Computed values

Cu7GaSi2 (space group I4/mmm, no. 139), Pb dopant on a Ga site (Pb_Ga), substitution level 1/5 | r2SCAN+SOC | DOS within ~0.4 eV of E_F 0.291 states/eV per atom
Y3N2 (space group R-3m, no. 166) | hybrid DFT (HSE06) (remark: doubtful: it includes the strain energy of another functional's geometry) | formation enthalpy -1.42 eV/atom
RuN2 (space group Pnnm, no. 58), Au dopant on a Ru site (Au_Ru), substitution level 1/8 | optB86b-vdW (remark: doubtful: it includes the strain energy of another functional's geometry) | substitutional energy 2.41 eV
Pd2AuBi, (110) slab, approx. thickness 9 Å, Pt instead of the outermost Au | MS-PBEl (remark: doubtful) | DOS within ~0.2 eV of E_F 0.469 states/eV per atom
BaScAuTe3 (space group P21/m) | HSEsol | m_e* 0.41 m₀
Ti2AlN (space group P63/mmc, no. 194), Se dopant on a N site (Se_N), substitution level 1/8 | BEEF-vdW (remark: doubtful: it includes the strain energy of another functional's geometry) | substitutional energy 4.74 eV
Rb5CuBiSb (space group R3m) | DFT (r2SCAN) | average volume per atom 41.0 Å3/atom
Co7ReFe8 (space group Fd-3m), far pair | DFT (r2SCAN) (remark: doubtful) | defect–defect interaction energy (negative if attractive) 0.176 eV
NbCr2Se6, neutral Nb on the Cr site (Nb_Cr) in a sheet, 27-atom host supercell | DFT-PBEsol | thickness excluding van der Waals radii 3.308 Å | mean outward NN displacement Δr around the defect 0.117 Å | max. displacement of host atoms 0.254 Å
RbBaBr3 (space group Pmmn), Ca substituting for Rb, 1 in 6 | DFT (r2SCAN) | substitutional energy 1.06 eV
V4FeGe3 (space group I4/mcm), (101) surface, 8.5 Å film | DFT-PBEsol | magnetic moment 0.25 Bohr magnetons per atom
MgRuCoSi(110) surface (space group F-43m, no. 216), 8.2-Å-thick slab | r2SCAN+rVV10 (remark: doubtful: it includes the strain energy of another functional's geometry) | surface formation energy 2.16 J/m^2
Ba3ScO (space group Pm-3m, no. 221) | DFT-PBEsol | bulk elastic modulus 30 GPa
MgTe (space group F-43m) | mTASK | theoretical largest eigenvalue gap in the neighborhood of the Fermi level 4.869 eV | theoretical energy of the lowest unoccupied state relative to the highest occupied state 4.869 eV; vs expt.: band gap 3.67 eV (2 K)
NiAu5Cu6 (space group Cmmm) | optB88-vdW | DOS within ~0.4 eV of E_F 0.331 states/eV per atom
SrAg3Ga (space group I4mm, no. 107) | r2SCAN+SOC | formation enthalpy -0.23 eV/atom
MgBi2Te4 (space group R-3m, no. 166) | GAM | m_e* 0.14 m₀
Y2IrPd3Ga4 (space group P-4m2, no. 115), Zn dopant on a Ga site (Zn_Ga) (site 2 of 3), substitution level 1/12 | TM | DOS within ~0.4 eV of E_F 0.550 states/eV per atom
Fe10Si, (100) slab, approx. thickness 10 Å, Ru instead of the outermost Fe | optPBE-vdW | magnetic moment 1.93 Bohr magnetons per atom
TiMnRuSn(110) surface (space group F-43m, no. 216), 6.5-Å-thick slab | MVS (remark: doubtful) | magnetic moment 0.82 Bohr magnetons per atom
SrLa2SnO6 (space group P21/c), Al substituting for Sn, 1 in 4 | DFT (r2SCAN) | substitutional energy -1.25 eV
Ti2Nb3MoSi2 (space group C2, no. 5) | DFT (r2SCAN) | formation enthalpy -0.43 eV/atom
Ti7VC4 (space group R3m, no. 160) | DFT (r2SCAN) | DOS within ~0.4 eV of E_F 0.596 states/eV per atom
Li3Tl (space group Fm-3m, no. 225), neutral O interstitial (O_i), supercell of 32 atoms, under lithium-rich conditions | DFT (r2SCAN) | E_form -3.63 eV
CaZrN2 (space group Imma, no. 74) | DFT (r2SCAN) | lattice parameter along the a axis 6.616 Å | cell parameter along the b axis 9.469 Å | c-axis length 6.697 Å | calculated density 5.044 g cm⁻³ | mean NN distance 2.295 Å | mean Ca–neighbor distance (6 nearest neighbors) 2.416 Å
VAu3 (space group P63/mmc) | DFT-PBEsol (remark: not the ground state) | DOS within ~0.2 eV of E_F 1.076 states/eV per atom | spin polarization near the Fermi level 51.52 % | largest on-site spin moment 2.076 μ_B
Cu2InSe2S(010) surface (space group Cc, no. 9), 17.6-Å-thick slab | DFT (r2SCAN) | DOS within ~0.2 eV of E_F 0.576 states/eV per atom
Mg4Zn3 (space group P6/mmm, no. 191) | DFT-PBEsol | DOS within ~0.4 eV of E_F 0.329 states/eV per atom
Sr2PdZn3Ga4 (space group C222, no. 21), Sn dopant on a Zn site (Sn_Zn) (5-fold site), substitution level 1/9 | hybrid DFT (HSE06) | DOS within ~0.4 eV of E_F 0.368 states/eV per atom
Co2Pd5AuNi6 (space group C2) | EAM (force field) | shear sound speed (polycrystalline) 2.030 km s⁻¹ | elastic-constant Debye temperature T_D 289.8 K
CaRh2GeP (space group I4mm, no. 107) | DFT-PBEsol | DOS within ~0.4 eV of E_F 0.485 states/eV per atom
SrPt4In (space group F-43m, no. 216) | LAK | DOS within ~0.4 eV of E_F 0.363 states/eV per atom